| Compound | Symmetry | System | Functional | Remark | Result | measured |
|---|---|---|---|---|---|---|
| GeTiO4 | I41md | - | GGA-PBE | - | ρ 4.976 g/cm3; average nearest-neighbor distance 1.920 angstrom; unit-cell edge length a 6.438 angstrom; unit-cell parameter c 5.942 angstrom; average Ti-site bond length (6 nearest neighbors) 1.970 angstrom | - |
| CuAuRe2O8 | I-4 | - | GGA-PBE | doubtful: it includes the strain energy of another functional's geometry | ΔE_f -1.10 eV atom⁻¹ | - |
| Ta2SeS | P-6m2 | - | PET-MAD-S 1.6 (machine-learned potential) | - | arithmetic mean of the Voigt and Reuss shear moduli 54.77 GPa; E_VRH 146.9 GPa; elastic stiffness constant C11 184.5 GPa; elastic stiffness constant C12 127.8 GPa; elastic stiffness constant C13 136.4 GPa; elastic stiffness constant C33 232.3 GPa | - |
| Ga2NP | P3m1 | P3m1 order with 38% unlike pairs | GGA-PBE | - | ΔE_f -0.19 eV atom⁻¹ | - |
| tetragonal BaTiO3 | - | +2.4% uniaxial strain along [110] | HSEsol | - | calculated E_gap 3.14 eV | unstrained BaTiO3 (perovskite, P4mm): band gap 3.3 eV (approximate) |
| Ru11Rh | Pmm2 | - | GGA-PBE | - | ρ 12.21 g/cm3; average nearest-neighbor distance 2.646 angstrom; unit-cell edge length a 2.722 angstrom; b lattice parameter 12.88 angstrom; unit-cell parameter c 4.713 angstrom; average Rh-site bond length (12 nearest neighbors) 2.700 angstrom | - |
| Cs2HgBiCl6 | P4/mmm | - | revPBE+D3(BJ) | - | electronic density of states near the Fermi level (within about 0.2 eV) 0.200 states/eV per atom | - |
| Ti2VO5 | Cmcm | - | r²SCAN | - | maximum local spin moment 2.220 Bohr magnetons | - |
| ScZnAlO4 | R3m | - | MACE-MPA-0 (machine-learned potential) | - | volume 11.6 Å³/atom | - |
| NdZnSbO | P4/nmm | - | LDA | - | electronic density of states near the Fermi level (within about 0.2 eV) 2.646 states/eV per atom; spin polarisation of the electronic states near the Fermi level 95.79 %; maximum local spin moment 2.954 Bohr magnetons | - |
| HfOTe | P3m1 | - | GGA-PBEsol | doubtful: it includes the strain energy of another functional's geometry | ΔE_f -1.91 eV atom⁻¹ | - |
| YSc2In3N6 | Cm | -1.2% biaxial strain in the (001) plane | GGA-PBE | - | largest In–ligand distance in the first coordination shell 2.442 angstrom; ε_⊥ (normal to the (001) plane) 1.170 % | - |
| Sr3SnTi2O9 | Cmmm | +1.6% biaxial strain in the (001) plane | GGA-PBEsol | - | volume 12.6 Å³/atom | - |
| WCo | P-6m2 | - | LDA | - | volume 12.8 Å³/atom | - |
| LiInO2 | Pna21 | at 4 GPa | mBJ | - | calculated minimum direct band gap 3.439 eV | - |
| orthorhombic NaBF4 | - | +1.2% shear strain between [010] and [001] | LDA | - | strain energy 0.100 meV per atom; shear stress 0.250 GPa | - |
| NbC | P63/mmc | at 10 GPa | r²SCAN | - | electronic density of states near the Fermi level (within about 0.2 eV) 0.415 states/eV per atom; avg. Fermi velocity v_F 6.329 10⁵ m/s | - |
| Ni2LiAg3H4 | Amm2 | - | PET-OMat-S (machine-learned potential) | - | lowest q = 0 optical phonon frequency ν_opt (minus sign if imaginary) 45.23 1/cm | - |
| CrFeBr6 | - | sheet | GGA-PBE | not the ground state | electron affinity (EA) 6.08 eV | - |
| NbVNi6 | C2/m | +2% uniaxial strain along [001] | vdW-DF-C09 | - | electronic density of states near the Fermi level (within about 0.2 eV) 0.539 states/eV per atom; strain energy 2.603 meV per atom; uniaxial stress σ (positive in tension) 3.532 GPa | - |
| graphite (C) | P63/mmc | - | r2SCAN+rVV10 | - | unit-cell edge length a 2.455 angstrom; unit-cell parameter c 6.665 angstrom; ρ 2.292 g/cm3; average nearest-neighbor distance 1.418 angstrom; shortest C nearest-neighbour distance 1.418 angstrom; largest C–ligand distance in the first coordination shell 1.418 angstrom | a = 2.461, c = 6.701 Å (hexagonal, 293 K), density 3.52 g/cm³ (hexagonal diamond (lonsdaleite, 2H), theoretical density from lattice constants) |
| LaOs3Si2 | P6/mmm | - | GGA-PBEsol | doubtful | electronic density of states near the Fermi level (within about 0.2 eV) 0.884 states/eV per atom | - |
| ordered Ba0.5Sr0.5GeO3 | P4/mmm | - | MACE-MPA-0 (machine-learned potential) | without LO-TO splitting | maximum zone-center phonon frequency (no LO-TO splitting) 617 1/cm | - |
| MoTe2 | - | sheet, +1.6% uniaxial strain in its plane, at right angles to a shortest lattice vector | GGA-PBEsol | - | harmonic mean of the directional hole effective masses 0.668 m_e; strain energy 2.271 meV per atom; uniaxial stress as force per unit width (positive for tension) 1.334 N/m | - |
| Pd2Mg3 | P-3m1 | - | PET-MAD-S 1.6 (machine-learned potential) | - | ΔE_f -0.54 eV atom⁻¹ | - |
| MgCdSe2 | P3m1 | - | r²SCAN | - | volume 27.5 Å³/atom | - |
| α-GeSe | - | -1% biaxial strain in the (100) plane | LDA | - | volume 21.3 Å³/atom | unstrained GeSe (Pnma): volume 22.57 Å³/atom (diffraction) |
| NaLiCu2Se2 | Immm | - | r²SCAN | - | ΔE_f -0.62 eV atom⁻¹ | - |
| GeSb2Te4 | - | 2D form, +4% uniaxial strain along a shortest lattice vector, other dimensions held | HSE06 | doubtful: the step to a band edge, which was taken from another method's bands, may not hold here | IP 4.88 eV | - |
| Sn4SSe2Te | Pmmm | - | PET-OMat-S (machine-learned potential) | - | lowest q = 0 optical phonon frequency ν_opt (minus sign if imaginary) -91.64 1/cm | - |
| Sr2ZrSnO6 | I4/m | +2% biaxial strain in the (110) plane, other dimensions held | GGA-PBEsol | doubtful | CBM effective mass 0.49 m_e | - |
| TiW | P4/mmm | - | GGA-PBE | - | electronic density of states near the Fermi level (within about 0.2 eV) 1.178 states/eV per atom; avg. Fermi velocity v_F 3.899 10⁵ m/s; spin polarisation of the electronic states near the Fermi level -2.96 %; maximum local spin moment 0.296 Bohr magnetons | - |